Computed values

[DFT-r2SCAN] UO2 [Immm]: largest atom-resolved magnetic moment = 1.71 Bohr magnetons, magnetization = 0.57 T [experiment: UO2 (fluorite, Fm-3m): ordered moment = 1.74 μB (for U)]
[DFT-HSE06] ScSbO4 [I-4m2]: enthalpy of formation = -2.4 eV atom⁻¹
[DFT-r2SCAN] LaRhC2 [Amm2]: computed band gap Eg = 0.0 eV
[DFT-r2SCAN] ZrIr2Be [Fm-3m]: mass per unit volume = 13.66 g/cm3, density of states at the Fermi energy = 0.04 per eV per atom
[DFT-r2SCAN] Mn2MoO4 [Fd-3m]: largest atom-resolved magnetic moment = 4.11 Bohr magnetons, magnetization = 1.12 T
[DFT-r2SCAN] TaWNi2B2 [P21/m]: cell volume per atom = 11 Å3/atom
[DFT-HSE06] LaHfO2N [I212121]: computed band gap Eg = 3.5 eV [experiment: LaHfO2N (Pnma): band gap = 3.35 eV]
[DFT-r2SCAN] kieserite-type CoSO4·H2O: net magnetic moment μ = 0.0 μ_B/atom
[DFT-PBE] LiSc2Ir [Fm-3m]: mass per unit volume = 6.86 g/cm3, energy above the convex hull of competing phases = -74 meV/atom, E_coh = 4.95 eV atom⁻¹, density of states at the Fermi energy = 0.62 per eV per atom
[r2SCAN+U] CsMn2V2O7Cl [Pma2]: net magnetic moment μ = 0.0 μ_B/atom
[DFT-r2SCAN] Cs2KCr3F12 [R-3m]: mass per unit volume = 3.89 g/cm3, energy above the convex hull of competing phases = -5 meV/atom, E_coh = 4.45 eV atom⁻¹
[r2SCAN+rVV10] CsMn2Be2As3 [R-3m]: computed band gap Eg = 0.7 eV
[DFT-r2SCAN] OsSi2P4 [Cmc21]: cell volume per atom = 16 Å3/atom
[DFT-r2SCAN] ZrPtBe [P63/mmc], ISPIN = 1: shear elastic modulus = 45 GPa, Young's modulus (Y) = 124 GPa
[DFT-r2SCAN] CsCoFeO4 [I-4]: cell volume per atom = 20 Å3/atom
[DFT-r2SCAN] ThCrAsN [P4/nmm]: cell volume per atom = 19 Å3/atom
[r2SCAN+rVV10] ZnSeO3·H2O [Cc]: mass per unit volume = 4.02 g/cm3, energy above the convex hull of competing phases = 7 meV/atom, E_coh = 3.73 eV atom⁻¹ [experiment: ZnSeO3(H2O) (monoclinic, P21/c): density = 3.83 g/cm³]
[DFT-r2SCAN] TlIF6 [R-3m]: enthalpy of formation = -1.7 eV atom⁻¹
[r2SCAN+rVV10] RbCoSn3 [P63/mmc]: mass per unit volume = 5.01 g/cm3, E_coh = 3.31 eV atom⁻¹, density of states at the Fermi energy = 0.16 per eV per atom
[DFT-HSE06] KFeF4 [Cmcm]: computed minimum direct band gap = 4.92 eV
[DFT-r2SCAN] CuIrO4 [Cmmm]: largest atom-resolved magnetic moment = 0.66 Bohr magnetons, magnetization = 0.00 T, unsigned degree of spin polarisation at EF = 0.0 %, lowest energy among non-FM spin configurations, referenced to FM = -14.7 meV per magnetic atom
[r2SCAN+rVV10] γ-UO2(OH)2, ISPIN = 1: mass per unit volume = 5.75 g/cm3, E_coh = 5.46 eV atom⁻¹ [experiment: UO2(OH)2 (ε, monoclinic): density = 5.56 g/cm³ (X-ray density, X-ray powder diffraction)]
[DFT-HSE06] NaBa2ScO4 [P4/mmm]: computed band gap Eg = 2.0 eV
[DFT-PBE] ScZrCuZn [F-43m]: largest atom-resolved magnetic moment = 0.28 Bohr magnetons, magnetization = 0.15 T, unsigned degree of spin polarisation at EF = 17 %, lowest energy among non-FM spin configurations, referenced to FM = 15 meV per magnetic atom
[DFT-HSE06] Ra3Ba5Pb4 [Pm]: computed minimum direct band gap = 0.24 eV
[DFT-r2SCAN] Ca2Zr5O12 [P-1]: net magnetic moment μ = 0.0 μ_B/atom
[DFT-r2SCAN] WCo2Ir4Ga [P4/mmm]: net magnetic moment μ = 0.0 μ_B/atom
[r2SCAN+rVV10] CsBr3 [I4/mcm]: enthalpy of formation = -1.1 eV atom⁻¹ [experiment: CsBr3 (Pnma): formation enthalpy = -432.6 kJ/mol (298.15 K, National Bureau of Standards evaluation of measurements)]
[PBE+U] quadruple perovskite LaCu3Fe4O12: mass per unit volume = 5.85 g/cm3
[DD-r2SCANH with spin-orbit coupling] CuAu2TaSe4 [P-42m]: computed band gap Eg = 1.6 eV
[DFT-PBE] Cs2NaAlF6 [R-3m]: cell volume per atom = 17 Å3/atom [experiment: volume = 16.46 Å³/atom (diffraction)]
[r2SCAN+rVV10] Rb2CuSbCl6 [Fm-3m]: cell volume per atom = 27 Å3/atom